According to PET-OMat-S (machine-learned potential), PbSi4C5 (I-4) has an enthalpy of formation of 0.13 eV per atom.
According to LDA, ordered Mg0.5Cd0.5B2H8 (Cmm2) (remark: doubtful: it includes the strain energy of another functional's geometry) has an enthalpy of formation of -0.18 eV per atom.
At the LDA level, LiNbO3 (P4/mbm) (remark: doubtful: it includes the strain energy of another functional's geometry) shows an enthalpy of formation of -2.80 eV per atom. Measurements on LiNbO3 (R3c) find a formation enthalpy of -1338 kJ/mol.
According to LDA, ZnSnS2 (Pm) has an enthalpy of formation of -0.62 eV per atom.
According to PBEsol, Na6SiWO8 (P2) has an enthalpy of formation of -2.06 eV per atom.
At the MS2 level, ScMgSe2I (I-4m2) (remark: doubtful: it includes the strain energy of another functional's geometry) shows an enthalpy of formation of -1.31 eV per atom.
According to LAK, NiRuCo2 (P-6m2) (remark: not the ground state; doubtful: it includes the strain energy of another functional's geometry) has an enthalpy of formation of 0.15 eV per atom.
At the PBE level, ordered Ge0.75Si0.25O2 (C2/m) shows an enthalpy of formation of -1.85 eV per atom.
According to r2SCAN, Mg3CdZn2Te6 (P3m1) has an enthalpy of formation of -0.79 eV per atom.
According to PBEsol, Cd2AsBr (P3m1) has an enthalpy of formation of -0.31 eV per atom.
At the PBEsol level, ordered InP0.4As0.6 (R3m) shows an enthalpy of formation of -0.19 eV per atom.
At the AM05 level, AgMo (Cmmm) shows an enthalpy of formation of 0.50 eV per atom.
According to PBEsol, Au4Pt (Immm) has an enthalpy of formation of 0.02 eV per atom.
At the PET-OMAD-S (machine-learned potential) level, ordered GeS1.5Te0.5 (P3m1) (remark: doubtful: it includes the strain energy of another functional's geometry) shows an enthalpy of formation of -0.20 eV per atom.
According to PBEsol, zirconium disulfide (ZrS2) (Fm-3m) has an enthalpy of formation of -1.36 eV per atom. When ZrS2 (hexagonal, P-3m1) is measured, the formation enthalpy is -577.4 kJ/mol, or -1.995 eV/atom (298 K).
At the PET-MAD-S 1.6 (machine-learned potential) level, Nb2Ti3N5 (R-3m) shows an enthalpy of formation of -1.65 eV per atom.
At the PET-OMat-S (machine-learned potential) level, Zn3Pt3Sb2 (Pmm2) shows an enthalpy of formation of -0.19 eV per atom.
At the PBE level, lanthanum titanium trioxide (LaTiO3) (P3m1) shows an enthalpy of formation of -2.89 eV per atom.
According to r2SCAN, Ag3Sb (Pmm2) (remark: doubtful: it includes the strain energy of another functional's geometry) has an enthalpy of formation of 0.11 eV per atom. When Ag3Sb (Pmm2) is measured, the formation enthalpy is -0.5199 kJ/mol (powder, EMF).
At the MACE-MPA-0 (machine-learned potential) level, NiSi3P4 (I-42m) shows an enthalpy of formation of -0.27 eV per atom.
At the PBE level, Bi2CuAg (Immm) shows an enthalpy of formation of 0.16 eV per atom.
At the PBE level, ordered CdSe0.5Te0.5 (P3m1) (remark: doubtful: it includes the strain energy of another functional's geometry) shows an enthalpy of formation of -0.52 eV per atom.
According to MACE-MPA-0 (machine-learned potential), scandium tantalate (ScTaO4) (I-4m2) has an enthalpy of formation of -3.37 eV per atom.
At the PBE level, SnGeS2Se2 (P-3m1) (remark: doubtful: it includes the strain energy of another functional's geometry) shows an enthalpy of formation of -0.20 eV per atom.